First-principles data

LaAu3 (Fm-3m) / r2SCAN / heat of formation: -0.70 eV per atom
Cs2KLuF6 (Fm-3m) / r2SCAN+rVV10 / heat of formation: -3.63 eV per atom
211 MAX phase Lu2SnC / r2SCAN / heat of formation: -0.70 eV per atom
monoclinic AsIO4 (C2/c, #15) / r2SCAN+D4 / heat of formation: -0.78 eV per atom
orthorhombic BaPdSnBi (Cmcm, #63) / r2SCAN+rVV10 / heat of formation: -0.80 eV per atom
PtTl (P6/mmm) / r2SCAN / heat of formation: -0.17 eV per atom
monoclinic HAsO2 (P2_1, #4) / r2SCAN+D4 / heat of formation: -1.18 eV per atom
Tl2SiSe3 (P-1) / r2SCAN+rVV10 / heat of formation: -0.55 eV per atom
hexagonal ScAl3O3N2 (P6_3mc, #186) / r2SCAN / heat of formation: -2.68 eV per atom
δ-NbNi3 / r2SCAN / heat of formation: -0.28 eV per atom [experiment: formation enthalpy -0.33 eV per atom (give or take 0.049, by calorimetry)]
hexagonal Tm2Cd6Zn (P6/mmm, #191) / r2SCAN / heat of formation: -0.23 eV per atom
rhombohedral Bi3TeI (R3m, #160) / r2SCAN+rVV10 / heat of formation: -0.23 eV per atom